DFT results

* Mo2 Pt1 Ti1 (P4₂/mmc, no. 131): AM05 (remark: doubtful: it includes the strain energy of another functional's geometry) formation energy -0.3 eV per atom
* Cu1 Ge2 Pd1 Sr1 (I-4m2, no. 119), at 4 GPa: HSE06 hybrid DFT frequency of the lowest Γ-point optical mode (negative values denote imaginary frequencies) 52.50 cm-1
* CaHgAsCl (R-3m): DFT-LDA (remark: without LO-TO splitting) ω_max(Γ) 238 cm-1
* Rb2K2AuICl2 (P2/m): MACE-MPA-0 (machine-learned potential) formation energy -1.5 eV per atom
* Mo1 Se3 Te1 Zr1 (P3m1, no. 156): rVV10 frequency of the lowest Γ-point optical mode (negative values denote imaginary frequencies) 18.05 cm-1
* Ba1 Fe1 O6 Ru1 (P312, no. 149): DFT (PBEsol) (remark: doubtful) formation energy -1.6 eV per atom
* Hf1 O4 Sn1 (Pmmm, no. 47), in the unit cell of SnGeO₄: HISS frequency of the lowest Γ-point optical mode (negative values denote imaginary frequencies) -168.1 cm-1
* Ba2PdLi (R3m): AM05 (remark: doubtful: it includes the strain energy of another functional's geometry) formation energy -0.2 eV per atom
* YAuAgIn (F-43m): HSE06 hybrid DFT frequency of the lowest Γ-point optical mode (negative values denote imaginary frequencies) 77.07 cm-1
* tetragonal PdO (P4₂/mmc, no. 131): DFT (PBEsol) K_0 182 GPa
* TaV2SiC4 (P3m1), +1% biaxial strain in the (10-10) plane: r2SCAN meta-GGA (remark: without LO-TO splitting) ω_max(Γ) 730 cm-1
* Al2 Ga2 N3 P1 (Cmm2, no. 35): mTASK (remark: doubtful) m_h* (harmonic average over directions) 0.510 m0
* P1 Rh1 S1 (P2₁3, no. 198): SCAN (remark: doubtful: it includes the strain energy of another functional's geometry) formation energy -0.9 eV per atom
* KInI2 (R3m): r2SCAN meta-GGA highest Γ-point phonon frequency of the simulation cell 112.6 cm-1
* Al6 N5 P1 (P31m, no. 157), -2.4% (0001) biaxial strain: DD-PBE0 calculated bandgap energy 4.7 eV
* CdGaSbTe (R3m), +0.75% biaxial strain in the (0001) plane: SevenNet-0 (machine-learned potential) strain energy 0.560 meV per atom, average in-plane stress (tensile positive) 0.364 GPa
* Ge1 Mg1 O3 (P2₁/m, no. 11): HSE06+D3 unit cell dimension a 5.521 Å, cell parameter along the b axis 2.974 Å, c 7.464 Å, mass density 3.965 g cm⁻³, mean distance to the closest neighbouring atom 1.785 Å, conventional unit cell angle β 97.88 degrees [experimental value: Ge1 Mg1 O3 (ilmenite, R-3): density 4.97 g/cm³]
* As2 Cs2 Si1 (Ibam, no. 72): HSE06 hybrid DFT atomic volume 36 Å^3/atom [experimental value: volume 35.06 Å³/atom (diffraction)]
* C2 N1 Nb1 Zr2 (I4/mmm, no. 139): HSE06 hybrid DFT calculated bandgap energy 0.0 eV
* Al2 As1 Ga2 Sb3 (P3m1, no. 156), +1% (11-20) biaxial strain: DFT (PBEsol) (remark: without LO-TO splitting) ω_max(Γ) 321 cm-1
* Au4 B1 Cu2 Sc2 (I4/mmm, no. 139): DFT-LDA near-Fermi-level density of states (DOS, window half-width ≈ 0.2 eV) 0.485 states/eV per atom
* Hf1 In3 Mg1 Zr1 (I4/mmm, no. 139): WC near-Fermi-level density of states (DOS, window half-width ≈ 0.4 eV) 0.565 states/eV per atom
* Cd1 Hg5 Se2 Te4 (Cm, no. 8), at 2 GPa: HISS calculated bandgap energy 0.4 eV
* As1 P1 Sc2 Se8 (P1, no. 1): PET-MAD-S 1.6+D3(BJ) (machine-learned potential) formation energy -0.7 eV per atom